Crystal; Symmetry; Case; experiment; Method; Remark; Result
(100)-oriented ordered Mg0.4Cd0.6Te surface; I-4m2; film 4.6 angstroms in thickness; -; PBEsol+D3(BJ); -; electron affinity (EA) 3.12 eV
BaCa4Zn; P4/mmm; neutral B interstitial (B_i), 24-atom simulation cell, with respect to the elemental phases; -; r2SCAN meta-GGA; -; E_form 0.87 eV
BaIrP; Cmce; -; -; DFT (PBEsol); -; bulk modulus B0 90 GPa
Rb2ZnPo2; Ibam; neutral Po vacancy (V_Po), 30-atom supercell; -; r2SCAN meta-GGA; -; "average displacement of first-nearest-neighbor atoms away from the defect site -0.417 Å; maximum host-atom displacement 0.583 Å"
Sc2Ti2Sn2O; I4/mmm; (100) surface, 4.1 Å film; -; DFT (PBEsol); -; WF 3.46 eV
(100)-oriented Ti4Ta4W3 surface; C2/m; film 14.4 angstroms in thickness; -; DFT (PBEsol); -; DOS within ~0.2 eV of EF 1.306 states/eV per atom
(100)-oriented NpRu2Si2 surface; I4/mmm; film 8.2 angstroms in thickness; -; r2SCAN meta-GGA; doubtful: it includes the strain energy of another functional's geometry; surface energy 2.31 J/m^2
Na5WNO4; Cmc2_1; -; -; HSE06 hybrid DFT; -; "calculated maximum gap around the Fermi energy 4.637 eV; calculated energy gap between occupied and unoccupied states 4.637 eV"
(100)-oriented Pt2NiZn surface; I4/mmm; film 3.9 angstroms in thickness; -; AM05; -; magnetic moment per atom 0.13 μB per atom
TaMo3S6Se2; P-6m2; neutral S vacancy (V_S) (site 2 of 3), 48-atom supercell; -; TM; -; DOS within ~0.4 eV of EF 0.265 states/eV per atom
Ag2CO3; P2_1/m; As on the C site (As_C), 16.7% As-doped; undoped Ag2CO3 (monoclinic, P21/m): band gap = 2.36 eV (powder, UV-vis diffuse reflectance); HSE06 hybrid DFT; -; "calculated maximum gap around the Fermi energy 1.130 eV; calculated energy gap between occupied and unoccupied states 0.000 eV"
Pb3O4; P42/mbc; Ca substituting for Pb (3-fold site), 1 in 12; -; DFT (PBEsol); -; ΔE_sub -3.26 eV
CaZn2GaAl; -; thin (100)-oriented layer, ~10 Å thick ({100} of the parent tetragonal lattice), outermost Al replaced by In; -; HSEsol; doubtful; DOS within ~0.2 eV of EF 0.318 states/eV per atom
(10-10)-oriented V2WB6 surface; P6/mmm; film 4.5 angstroms in thickness; -; r2SCAN meta-GGA; -; WF 5.49 eV
(100)-oriented Ta4Pt surface; I4/m; film 10.6 angstroms in thickness; -; r2SCAN+D3(BJ)+SOC; -; WF 3.86 eV
SrIrGe3; I4mm; -; -; DFT (PBEsol); -; calculated VBM–CBM gap 0.00 eV
MgZnRhO4; Imma; B on the Zn site, substituted fraction x = 1/4; -; HSE06 hybrid DFT; -; ΔE_sub -1.71 eV
PtAgCu2; I4/mmm; Ni on the Cu site (Ni_Cu), 1 of 16 replaced; -; vdW-DF2; -; DOS within ~0.4 eV of EF 0.375 states/eV per atom
NbW3CoNi3Ge4; Pm; -; -; HSE06 hybrid DFT; -; calculated VBM–CBM gap 0.00 eV
(010)-oriented Sr2IrAuIn4 surface; Amm2; film 4.5 angstroms in thickness; -; r2SCAN meta-GGA; -; surface energy 0.89 J/m^2
α-Zn3V2O8; -; W on the Zn site (W_Zn) (site 2 of 2), 1 of 6 replaced; undoped Zn3V2O8 (Cmce): band gap = 2.96 eV (powder, UV-vis absorption edge with integrating sphere); DD-r2SCANH; -; "calculated maximum gap around the Fermi energy 1.609 eV; calculated energy gap between occupied and unoccupied states 1.155 eV; total spin magnetic moment of the cell 4 μ_B; maximum site-projected spin moment 0.861 μ_B"
(110)-oriented Sc4NbCo5 surface; P4/mmm; film 8.7 angstroms in thickness; -; HISS; -; "DOS within ~0.2 eV of EF 0.325 states/eV per atom; spin polarisation of the electronic states near the Fermi level 30.02 %; maximum site-projected spin moment 1.758 μ_B"
PtAuAl4; P4/mmm; neutral Al vacancy, 24-atom cell, from the pure elements; -; SCAN; doubtful: it includes the strain energy of another functional's geometry; E_form 2.39 eV
Zr2Pt2Te3Se5; Pm; -; -; MACE-MPA-0 (machine-learned potential); doubtful: it includes the strain energy of another functional's geometry; E_form -0.80 eV per atom